DFT results

We ran B1WC on SrLu2Se4 (space group Fd-3m) and found that its calculated band gap is 3.3 eV.
We ran PET-OMat-S (machine-learned potential) on Li2 P1 Rb1 S3 Se1 (space group Cm) and found that its transverse speed of sound in a polycrystal is 2.210 km/s and its elastic Debye temperature is 254.8 K.
We ran PBEsol on NiCuAs (space group P4/nmm) and found that its bulk modulus is 145 GPa.
When 3C-SiC is calculated with r²SCAN (remark: without LO-TO splitting), the highest zone-center phonon frequency is 798 cm-1. As measured, SiC (F-43m) has a highest zone-centre phonon of 797.5 cm⁻¹ (3C (zinc blende), 292 K, FTIR reflectance).
When Al4 As1 Bi1 Sb2 (space group R3m) is calculated with SCAN0, the calculated smallest direct gap is 1.529 eV.
When In2Ga2AlAs3P2 (space group Cm) is calculated with r²SCAN, the formation energy is -0.5 eV/atom.
We ran r²SCAN on Co1 Cu2 Se4 Si1 (space group I-42m) (remark: not the ground state) and found that its largest spin moment on one atom is 2.366 μB.
When Cl6 Cs2 In1 Li1 (space group P-3m1) (+1.5% uniaxial strain along [1-100], other dimensions held) is calculated with r²SCAN, the calculated smallest direct gap is 4.231 eV.
When ordered K0.5Na0.5MgAs (space group P4mm) is calculated with PBEsol, the calculated band gap is 1.0 eV.
We ran AM05 on Ag2In2Zr2Te5Se (space group Pm) (remark: doubtful: it includes the strain energy of another functional's geometry) and found that its energy of mixing from AgInZrTe3 and AgInZrSe3 in the P21/m structure is 4.621 meV/atom.
When ordered Ga0.6Al0.4P0.4Sb0.6 (space group R3m) (+1% biaxial strain in the (0001) plane, other dimensions held) is calculated with PBEsol, the lowest optical phonon at the zone centre (negative if imaginary) is 35.05 cm⁻¹.
When NdFeSi3 (space group Fmm2) is calculated with PET-OMat-S (machine-learned potential), the volume is 17 Å³/atom.